Simulation summary

LiScPdGe (P$\bar{4}$3m), biaxially strained by -0.5% in the (111) plane by EV93 (remark: doubtful: the cells may differ in a second way, such as a distortion that only some of them made, so their differences needn't come from the stated change) -> DOS within ~0.4 eV of E$_F$ 0.459 states/eV per atom
Cd$_3$Hg$_4$S$_3$Se$_4$ (R3m) by DFT-LDA (remark: doubtful) -> DOS within ~0.4 eV of E$_F$ 0.356 states/eV per atom
Fe$_3$Co$_3$PdNi$_5$ (Pmm2) by DFT-LDA -> DOS within ~0.4 eV of E$_F$ 0.993 states/eV per atom, spin polarisation in the vicinity of the Fermi level -41.07 %, largest single-site spin moment (m$_{max}$) 2.724 μ_B
Au$_3$Ni$_4$ (C2/m), ISPIN = 1 by LDA (VWN) -> DOS within ~0.4 eV of E$_F$ 1.953 states/eV per atom
Au$_2$CdGeTe$_4$ (Fmm2) by r²SCAN -> DOS within ~0.4 eV of E$_F$ 0.153 states/eV per atom
Co$_2$Ni$_3$Si$_{10}$ (Immm), biaxially strained by +1.2% in the (001) plane by GGA-PBEsol -> DOS within ~0.4 eV of E$_F$ 0.189 states/eV per atom, E$_{strain}$ 3.749 meV atom⁻¹, mean in-plane stress σ$_∥$ (positive = tensile) 3.796 GPa
MnGe (P6/mmm), ferromagnetic by DFT-LDA -> DOS within ~0.4 eV of E$_F$ 0.690 states/eV per atom, spin polarisation in the vicinity of the Fermi level 19.14 %, largest single-site spin moment (m$_{max}$) 2.079 μ_B [experimental value: MnGe (B20, P213): ordered moment 1.81 μB (for Mn, neutron powder diffraction)]
YPtSiGe (Amm2) by r²SCAN -> DOS within ~0.4 eV of E$_F$ 0.305 states/eV per atom, configurational energy (C2/m ordering taken as zero) 19.46 meV atom⁻¹
BaCaIr3Rh (R-3m) by GGA-PBEsol -> DOS within ~0.4 eV of E$_F$ 1.081 states/eV per atom
AgP$_2$VS$_6$ (P2/c) by PBEsol+SOC -> DOS within ~0.4 eV of E$_F$ 0.289 states/eV per atom, largest single-site spin moment (m$_{max}$) 1.725 μ_B, largest single-atom μ$_{orb}$ (magnitude) 0.024 μ_B
Pt$_4$S$_3$Se$_3$Te$_2$ (Cm) by r2SCAN+D3(BJ) -> DOS within ~0.4 eV of E$_F$ 0.282 states/eV per atom
Fe$_{14}$AlGa (Cmmm) by HSE -> DOS within ~0.4 eV of E$_F$ 0.412 states/eV per atom, spin polarisation in the vicinity of the Fermi level -48.31 %, largest single-site spin moment (m$_{max}$) 3.077 μ_B
GaAl$_5$N$_5$Sb (P3m1), biaxially strained by +2.25% in the (0001) plane by BEEF-vdW -> DOS within ~0.4 eV of E$_F$ 0.103 states/eV per atom
HfFe$_4$Al$_8$ (I4/mmm) by GGA-PBEsol -> DOS within ~0.4 eV of E$_F$ 0.539 states/eV per atom, spin polarisation in the vicinity of the Fermi level -17.88 %, largest single-site spin moment (m$_{max}$) 1.265 μ_B, magnetocrystalline anisotropy energy E$_{MCA}$ (positive favors an easy axis) -0.097 meV atom⁻¹, magnetocrystalline anisotropy energy density (positive for an easy axis) -1.137 MJ/m³, orbital contribution to the magnetic moment of the most magnetic element 0.033 μ_B
U3ReO12 (Im-3m), +1.5% biaxial strain in the (110) plane by GGA-PBEsol (remark: doubtful) -> DOS within ~0.4 eV of E$_F$ 0.938 states/eV per atom, spin polarisation in the vicinity of the Fermi level 12.98 %
MnRhO$_4$ (P2$_1$) by BEEF-vdW -> DOS within ~0.4 eV of E$_F$ 0.490 states/eV per atom, spin polarisation in the vicinity of the Fermi level 45.72 %, largest single-site spin moment (m$_{max}$) 2.830 μ_B